Simulation summary

Compound  Space group  System  Functional  Remark  Result  lab value
HfSnO₄  P2/c  -  HSE06 with spin-orbit coupling  -  m*_DOS,e (n side) 0.52 m_0; calculated minimum direct gap minus fundamental gap 0.05 eV  -
ZnBe₃Te₄  P4̄3m  -  r2SCAN  -  r2SCAN phonon thermal conductivity in the a direction at room temperature from Boltzmann transport theory 24.18 W/m·K; BTE-calculated b-direction phonon thermal conductivity κph at room temperature in r2SCAN 24.18 W/m·K; c-axis lattice thermal conductivity at room temperature from the Boltzmann transport equation with r2SCAN 24.18 W/m·K; κ-weighted median phonon MFP (r2SCAN, BTE, 300 K) 140.9 nm; directionally averaged lattice thermal conductivity κl at room temperature for a monoisotopic composition (Peierls–Boltzmann equation, r2SCAN) 27.29 W/m·K; proportion of the scattering of heat-conducting phonons due to four-phonon processes at room temperature with the r²SCAN meta-GGA 8.3 %  -
Mg₄TiN₄  Cmcm  temperature: 300  r2SCAN  -  c-axis lattice thermal conductivity at room temperature from the Boltzmann transport equation with r2SCAN 15.45 W/m·K  -
Ba2GdCu3O6  P4/mmm  -  derived from displacements and Berry phases for the dielectric response (r2SCAN+U)  -  lowest IR-active phonon frequency 98 cm^-1  -
CaPtGe  Pnma  anion: Ge  r2SCAN  -  hydrolysis energy (forming GeH₄) -1.54 eV per H₂O  -
Ba₃Sb₂P  P6̄2m  -  AMSET without the carriers' screening of phonons (r2SCAN's bands fitted to HSE06's, with spin-orbit coupling)  -  fraction of electron scattering due to polar phonons in the pure crystal at 600 K 89 %; best-to-worst-axis S²σ ratio at 600 K from AMSET, at the electron concentration that maximizes the best-axis S²σ 211.8; (S²σ)_max along the best-performing axis (n-type, T = 600 K, AMSET) 52.7 μW/(cm K²); electron conductivity σn at 600 K (10¹⁹ electrons/cm³, AMSET) 67 S/cm; AMSET-calculated mobility at 600 K for an electron concentration of 10¹⁹ cm⁻³ 42 cm²/Vs  -
ScInN₂  Pna2₁  -  r2SCAN  -  ρ 5.22 g/cm^3; signed distance to the hull of all other phases (positive above) 150 meV/atom; E_coh 4.99 eV per atom  -
Cu₂CdSiTe₂Se₂  Fmm2  (100)-oriented surface  r2SCAN+rVV10  -  γ_surf 0.64 J/m²  -
alumotantite (aluminum tantalate)  -  -  Boltzmann equation in r2SCAN  -  off-diagonal share of the lattice thermal conductivity at room temperature from r2SCAN Boltzmann transport 6.00 %; anisotropy factor κ_lat(max)/κ_lat(min) at room temperature from the BTE with the r2SCAN meta-GGA 2.04; lowest directional κL at room temperature (r2SCAN, phonon BTE) 6.89 W/m·K; average phonon linewidth-to-frequency ratio at room temperature from the Boltzmann transport equation with r2SCAN 1.20 %; κl,avg at room temperature (r²SCAN) 11.2 W/m·K  AlTaO4 (C2/m): thermal conductivity = 3.9 W/(m K) (polycrystal, 94.5% dense, 298 K, laser flash with DSC heat capacity)
Ho₅SiS₅  C2/m  -  r2SCAN  4f moments left out  net magnetization 0.00 μB per atom  -
NbNiSi  Pnma  -  r2SCAN, from the Fermi surface  -  mean intraband plasma frequency 2.61 eV  -
Hf₂ZrN₄  Pnma  (201)-oriented surface  r2SCAN+rVV10  -  ionisation energy 5.18 eV  -